Calculated properties

YAl4N5 [R-3m] was studied in SevenNet-0 (machine-learned potential), where its E_form equals -1.16 eV atom⁻¹.

RuAg [P4/mmm] was studied in SevenNet-0 (machine-learned potential), where its E_form equals 0.60 eV atom⁻¹.

Within PET-OMat-S (machine-learned potential), a sheet of SnCdSeTe (remark: doubtful: it includes the strain energy of another functional's geometry) is found to have an E_form of -0.30 eV atom⁻¹.

CoAl5 [R-3c] was studied in MACE-MPA-0 (machine-learned potential), where its E_form equals -0.11 eV atom⁻¹.

Within PBE, cubic lead(II) titanate (started as Pmmm) is found to have an E_form of -2.30 eV atom⁻¹. Measurements on PbTiO3 (distorted CaTiO3 type, P4mm) find a formation enthalpy of -286.5 kcal/mol (298 K).

Co3PtSi4 [R3] was studied in PBEsol, where its E_form equals -0.60 eV atom⁻¹.

Ga2PN [P-4m2] was studied in MACE-MPA-0 (machine-learned potential), where its E_form equals -0.23 eV atom⁻¹.

Sr2ZrTiO6 [Amm2] was studied in PBE (remark: doubtful: it includes the strain energy of another functional's geometry), where its E_form equals -3.18 eV atom⁻¹.

Within r2SCAN, In4GeO8 [C2/m] is found to have an E_form of -1.74 eV atom⁻¹.

Sr2PdZnO4 [P4/mmm] was studied in LDA, where its E_form equals -1.98 eV atom⁻¹.

CuSbF2Cl2 [P4mm] was studied in PBE+D3(BJ), where its E_form equals -1.24 eV atom⁻¹.

TlScTe2 [R-3m] was studied in PBEsol (remark: doubtful: it includes the strain energy of another functional's geometry), where its E_form equals -0.87 eV atom⁻¹.

Within LDA, VWO5 [I4mm] is found to have an E_form of -2.44 eV atom⁻¹.

RhCuAl4 [P4/mmm] was studied in SevenNet-l3i5 (machine-learned potential), where its E_form equals -0.44 eV atom⁻¹.

Within PET-OMAD-S (machine-learned potential), TiVCN [R3m] is found to have an E_form of -1.19 eV atom⁻¹.

B2NP [R3m] was studied in rSCAN (remark: doubtful: it includes the strain energy of another functional's geometry), where its E_form equals -0.34 eV atom⁻¹.

Within TPSS, GaAlNSb [R3m] (remark: doubtful: it includes the strain energy of another functional's geometry) is found to have an E_form of -0.10 eV atom⁻¹.

Within PET-OMat-S (machine-learned potential), Cd3SSeTe [Imm2] is found to have an E_form of -0.56 eV atom⁻¹.

Pb3Hg3STe5 [Pmmm] was studied in SCAN (remark: doubtful: it includes the strain energy of another functional's geometry), where its E_form equals -0.15 eV atom⁻¹.

Within SCAN, Pb2Bi2Te5 [R3m] (remark: doubtful: it includes the strain energy of another functional's geometry) is found to have an E_form of -0.23 eV atom⁻¹. Experiment gives Pb2Bi2Te5 (P-3m1) a formation enthalpy of -225 kJ/mol.

Within SevenNet-l3i5 (machine-learned potential), Fe2Co3Ag3 [P4mm] is found to have an E_form of 0.17 eV atom⁻¹.

CuBeP [P4/nmm] was studied in LDA (remark: doubtful: it includes the strain energy of another functional's geometry), where its E_form equals -0.03 eV atom⁻¹.

Within PBE, ordered Ti5Ge2.5Si0.5 [Amm2] (remark: doubtful: it includes the strain energy of another functional's geometry) is found to have an E_form of -0.70 eV atom⁻¹.

Gd2Cu2Ga [Cmce] was studied in PBE+U, where its E_form equals -0.34 eV atom⁻¹.

Re2S2SeTe [P3m1] was studied in PBE+D3(BJ), where its E_form equals -0.15 eV atom⁻¹.

Within PET-OMat-S (machine-learned potential), Co2AsSb [Cm] is found to have an E_form of -0.19 eV atom⁻¹.

MgZrInC [P-6m2] was studied in r2SCAN, where its E_form equals -0.40 eV atom⁻¹.

PdFe [R-3m] was studied in SevenNet-l3i5 (machine-learned potential) (remark: not the ground state), where its E_form equals 0.07 eV atom⁻¹.

ordered Sn0.1Si0.4Ge0.5 [R3m] was studied in AM05 (remark: doubtful: it includes the strain energy of another functional's geometry), where its E_form equals 0.06 eV atom⁻¹.

B2 caesium bromide was studied in PBEsol, where its E_form equals -2.11 eV atom⁻¹. In experiments on CsBr (Pm-3m), the formation enthalpy is -405.8 kJ/mol (298.15 K, evaluated thermochemical data).

Within PBE, Na2Li2Ta3NbO12 [R3] (remark: doubtful: it includes the strain energy of another functional's geometry) is found to have an E_form of -2.61 eV atom⁻¹.

Within PBEsol, In2GaAlS6 [Cm] is found to have an E_form of -0.67 eV atom⁻¹.